Simulation summary

| formula | space group | system | method | remark | result | experimental value |
|---|---|---|---|---|---|---|
| zinc-blende BP | F-43m | -2.4% uniaxial strain along [001] | HSE06 | - | calculated Eg (direct) 4.069 eV | BP (F-43m): smallest direct gap = 4.25 eV (film, photo- and electroreflectance) |
| tetragonal Al4AsPSb2 | I-42m | - | r2SCAN | - | ΔHf -0.42 eV per atom | - |
| trigonal Hf2O9Pb3Zr | P3m1 | - | r2SCAN | - | ΔHf -2.75 eV per atom | - |
| monoclinic Al4InSb5 | Cm | - | HSE06 | doubtful | conduction-band effective mass 0.24 m_e | - |
| cubic IrSr2 | Fm-3m | - | PET-OMAD-S (machine-learned potential) | - | volume 30.1 A^3/atom | - |
| Hf2SiGeO8 | I-4m2 | - | LDA | - | volume 10.9 A^3/atom | - |
| rhombohedral CdMg2S4Sn | R3m | - | r2SCAN | - | volume 20.1 A^3/atom | - |
| SrAg2SiSSe3 | P1 | - | r2SCAN | without LO-TO splitting | highest-frequency Γ mode without LO–TO splitting 494 cm-1 | - |
| Ba2Sb2O2Te3 | C2/m | - | PBEsol | - | Debye temperature from elastic constants 199.8 K | - |
| rhombohedral CoGe4Ni | R-3m | at 7.5 gigapascals | r2SCAN | - | DOS within ~0.2 eV of EF 0.240 states/eV per atom | - |
| B1 CdO | - | - | HSE12 | - | calculated energy band gap 1.33 eV | optical gap = 2.1 eV (mostly optical gaps, may exceed electronic gap) |
| cubic O4SiTi | F-43m | - | v2-sregTM | doubtful | hole effective mass mh* harmonically averaged over directions 1.633 m_e | - |